## CaCoAlSi2 (space group I-4m2)
hybrid DFT (HSE06) results
bulk modulus: 107 GPa

## monoclinic ordered CaGa₁.₅Al₀.₅ (space group Cm)
MACE-MPA-0 (machine-learned potential) results
bulk modulus: 46 GPa

## trigonal Sr₂SI₂ (space group P-3m1)
DFT (LDA) results
bulk modulus: 22 GPa

## rhombohedral Ga₄PAs₂Sb (space group R3m)
PET-OMAD-S (machine-learned potential) results
bulk modulus: 62 GPa

## alpha-quartz SiO₂
DFT-PBEsol results
bulk modulus: 30 GPa
measured: bulk modulus 37 GPa (α-quartz)

## cubic Cs₄IF₃ (space group Pm-3m)
DFT-PBEsol results
bulk modulus: 15 GPa

## ScTi2TaO8 (space group I-4m2)
DFT-PBEsol results
bulk modulus: 204 GPa

## monoclinic K₂AlGaS₄ (space group C2)
DFT-PBEsol results
bulk modulus: 18 GPa

## tetragonal ordered Hf₀.₅Zr₀.₅Mo (space group P4/mmm)
PET-OMAD-S (machine-learned potential) results
bulk modulus: 144 GPa

## trigonal Ba₃TiZr₂O₉ (space group P-3m1)
MACE-MPA-0 (machine-learned potential) results
bulk modulus: 153 GPa

## trigonal NaLi₂YAs₂ (space group P-3m1)
MACE-MPA-0 (machine-learned potential) results
bulk modulus: 52 GPa

## cubic Cs₃AuO (space group Pm-3m)
DFT (LDA) results
bulk modulus: 20 GPa

## rock-salt ZnO (space group Fm-3m)
DFT-PBEsol results
bulk modulus: 190 GPa
measured: bulk modulus 191 GPa (powder, 300 K, X-ray P-V-T Birch-Murnaghan fit)

## tetragonal NbAu₄ (space group I4/m)
PET-OMat-S (machine-learned potential) results
bulk modulus: 148 GPa

## tetragonal LaYV₂O₈ (space group I-4)
PET-OMAD-S (machine-learned potential) results
bulk modulus: 130 GPa

## monoclinic Cu₂CdGeSe₃Te (space group Cm)
MACE-MPA-0 (machine-learned potential) results
bulk modulus: 49 GPa